First-principles data

Crystal & Symmetry & System & measured & Theory & Remark & Result \\
\hline
Ba₂CuO₃ & Immm & ε_biax = +1.5% in the (001) plane, all other strains zero & - & HSE06 & - & mean density of states in a window of roughly ±0.2 eV centred on E_F 0.090 states/eV per atom; E(ε) − E(0) 4.390 meV atom⁻¹; average in-plane stress (σ_xx + σ_yy)/2 (tensile > 0) 2.653 GPa \\
Ta2MoPd & Fm-3m & - & - & PBEsol & - & frequency of the lowest Γ-point optical mode (negative values denote imaginary frequencies) 127.3 cm-1 \\
Fr₂RbBiF₆ & Fm3̄m & - & - & PET-MAD-S 1.6 (machine-learned potential) & - & bulk modulus B 31 GPa \\
MnAg2 & P4/nmm & - & - & OFR2 & not the ground state & mean density of states in a window of roughly ±0.2 eV centred on E_F 0.394 states/eV per atom; max. atomic spin moment m_s 3.458 Bohr magnetons \\
MgNbGa₂ & P4/mmm & - & - & PBEsol & - & bulk resistivity at room temperature 23.5 uOhm cm \\
TiP-type HfP & P63/mmc & - & - & MS-B86bl & - & volume 17.9 A^3/atom \\
AuRhIn₂ & P4/mmm & fixed IrRhIn₂ cell & - & r2SCAN & - & mean nearest-neighbor separation 2.784 Å; average nearest-neighbor distance at the 8-coordinate Au site 2.784 Å \\
TaNb₂MoP₄ & Pmm2 & - & - & PBEsol+SOC & - & mean density of states in a window of roughly ±0.2 eV centred on E_F 0.335 states/eV per atom \\
LaRhBiO₆ & P312 & - & - & PBEsol & - & polycrystalline shear wave velocity 2.581 km/s; elastic Debye temperature θ_D 355.3 K \\
Cs₂TeCl₄I₂ & I4/mmm & under 4.5 GPa & - & HSE06 & - & calculated minimum direct energy gap 2.240 eV \\
hexagonal MoP & - & uniaxial strain ε = +1.6% along [11̄00] & - & PBEsol & - & frequency of the lowest Γ-point optical mode (negative values denote imaginary frequencies) 404.8 cm-1 \\
NbV₂MoB₄ & Amm2 & - & - & r2SCAN & - & total EPC strength λ 0.325; mean free path of electrons at 300 K 8.572 nm \\
ordered ZrSi₀.₅Ge₀.₅O₄ & I4̄ & - & - & GW (G0W0@PBE) & - & calculated bandgap 6.01 eV \\
Ga₂B₄As₃Sb₃ & P3m1 & - & - & rMGGAC & - & conduction-band effective mass 0.20 m_0 \\
B1 NaBr & - & - & volume = 26.65 Å³/atom (305 K, diffraction) & PBEsol+D3(BJ) & - & volume 24.5 A^3/atom \\
V₂ZnN & P6₃/mmc & - & - & PBEsol & - & frequency of the lowest Γ-point optical mode (negative values denote imaginary frequencies) 88.22 cm-1; phonon-limited basal-plane resistivity at 300 K 28.13 uOhm cm; c-axis electron-phonon resistivity at 300 K 29.80 uOhm cm; total EPC strength λ 0.380; mean free path of electrons at 300 K 4.679 nm \\
ordered K₀.₇₅Rb₀.₂₅SrBi & I4mm & - & - & r2SCAN & - & highest Γ-point phonon frequency of the simulation cell 147.4 cm-1; enthalpy of mixing ΔH_mix from the P4/nmm end members RbSrBi and KSrBi 0.816 meV atom⁻¹ \\
PtAg₃ & Pm3̄m & uniaxial strain ε = -1% along [001] & - & vdW-DF2 & without LO-TO splitting & top zone-centre optical mode 143 cm-1 \\
CsLiAu2F8 & Imm2 & - & - & HSE06 & without LO-TO splitting & top zone-centre optical mode 634 cm-1 \\
ordered PbS₀.₂₅Se₀.₇₅ & P4/mmm & - & - & HSEsol & - & calculated minimum direct energy gap 0.657 eV \\
Ti₃CuAl₂ & P4/mmm & - & - & LDA & - & volume 14.6 A^3/atom \\
Ti₂Zr₃WC₃ & P3m1 & - & - & HSE12s+SOC & - & volume 14.9 A^3/atom \\
Al₂B₃P₄As & R3m & - & - & r²SCAN+D3(BJ) & - & direction-averaged hole mass m_h (harmonic mean) 0.397 m_0 \\
ordered Cd₀.₄Mg₀.₆S₀.₂Te₀.₈ & R3m & - & - & r2SCAN & - & volume 32.3 A^3/atom \\